Simulation summary

| Crystal | Space group | System | observed | Functional | Remark | Mean atomic volume [Å³/atom] |
|---|---|---|---|---|---|---|
| MgCd2Zn3Se6 | P31m | +2.4% uniaxial strain along [1-100] | - | LDA | - | 24.1 |
| Ir₂Ni₆GeSi₇ | Pm, no. 6 | +0.5% biaxial strain parallel to (001) | - | GGA-PBEsol | - | 12.7 |
| GeSi3O8 | C2/m | - | - | rigid-ion Morse (force field) | - | 8.6 |
| rutile titanium(IV) oxide | - | - | volume = 10.40 Å³/atom (diffraction) | GGA-PBEsol | - | 10.4 |
| titanium | Fm3̄m, no. 225 | -1.5% biaxial strain parallel to (110) | unstrained Ti (P63/mmc): volume = 17.66 Å³/atom (diffraction) | optB88-vdW | - | 16.9 |
| Li-Co-Zn-In compound Li₄CoZnIn₂ | R3m, no. 160 | +1.6% biaxial strain parallel to (101̄0) | - | GGA-PBEsol | - | 15.5 |
| Pd6Ge2Si | P-6 | - | - | r²SCAN | - | 14.8 |
| MgCdTe2 | I-42d | - | - | SevenNet-l3i5 (machine-learned potential) | - | 35.4 |
| Si3As4 | P63/m | - | - | GGA-PBEsol | - | 24.5 |
| NaFe₄Sb₁₂ skutterudite | - | - | - | PET-OMat-S (machine-learned potential) | - | 23.0 |
| Hf2ZrTiN4 | Cm | - | - | GGA-PBEsol | - | 11.0 |
| HfZr₂Se₆ (hafnium zirconium selenide) | P3̄m1, no. 164 | - | - | MACE-MPA-0 (machine-learned potential) | doubtful: it relaxed to a cell whose proportions differ from the given one's by over 8% | 23.6 |
| K₂ClBr | R3̄m, no. 166 | +0.5% biaxial strain parallel to (0001) | - | GGA-PBEsol | - | 32.9 |
| CsRbGeI₆ | F4̄3m, no. 216 | - | - | GGA-PBEsol | - | 39.5 |
| PtCoOSe | R3m, no. 160 | uniaxial strain ∥ [112̄0]: -3% | - | CHGNet 0.3.0 (machine-learned potential) | - | 14.7 |
| vanadium(III) nitride | Fm3̄m, no. 225 | - | volume = 8.82 Å³/atom (293 K, diffraction) | GFN1-xTB (tight binding) | - | 8.3 |
| Cu-Zr compound CuZr | Pm3̄m, no. 221 | - | - | GGA-PBEsol | - | 16.7 |
| calcite-type gallium orthoborate | - | - | volume = 8.53 Å³/atom (100 K, diffraction) | GGA-PBE | - | 8.9 |
| WHf₂SiO₈ | Imm2, no. 44 | - | - | GGA-PBEsol | - | 10.8 |
| Mg3Cu3P4 | P-43m | - | - | PET-OMAD-S (machine-learned potential) | - | 17.4 |
| rutile VO2 | P42/mnm | - | volume = 9.77 Å³/atom (diffraction) | SevenNet-0 (machine-learned potential) | - | 10.4 |
| Pb₃SnTi₂O₉ (lead tin titanium oxide) | Cmmm, no. 65 | - | - | MACE-MPA-0 (machine-learned potential) | - | 13.0 |
| Mg-Co-Au compound MgCoAu | Amm2, no. 38 | - | - | GGA-PBE | - | 15.8 |
| RhCu | P-6m2 | - | - | GGA-PBE | - | 13.3 |